First-principles data

| compound | space group | system | theory | calculated VBM–CBM gap [eV] | measured |
|---|---|---|---|---|---|
| D023 HfAl3 | - | (110) in-plane biaxial strain of +1% | TPSS | 0.00 | unstrained HfAl3 (I4/mmm): band gap = 0 eV (metallic, no gap) |
| cubic MgO | Fm-3m | - | DFT (PBE) | 4.23 | band gap = 7.8 eV |
| orthorhombic Hf3TiC4 | Cmmm | - | DFT-LDA | 0.00 | - |
| tetragonal CdSnO2 | P4mm | at 2 gigapascals | HSE06@PBE | 0.84 | - |
| Hf3TiSe8 | - | sheet, +0.5% uniaxial strain in its plane, at right angles to a shortest lattice vector | HSE06 hybrid DFT | 0.95 | - |
| Bi2Te3 | - | two-dimensional structure | HSE06@PBE | 1.39 | - |
| monoclinic HfMn3Fe3SiGe5 | P2 | - | AM05 | 0.00 | - |
| monoclinic Ga5Al3N8 | Cm | uniaxially strained by -0.75% along [001] | GLLB-SC | 4.33 | - |
| monoclinic SnSiGe2O8 | C2/m | C2/m ordering, 33% unlike pairs | HSE06@PBE | 3.58 | - |
| monoclinic SrTaNO2 | C2/m | - | HSE06@PBE | 2.50 | SrTaNO2 (I4/mcm): band gap = 2.1 eV |
| ilmenite-type MnGeO3 | R-3 | - | r2SCAN meta-GGA | 2.01 | - |
| rhombohedral Li2NbBiO6 | R3 | - | GW (G₀W₀@PBE) | 2.72 | - |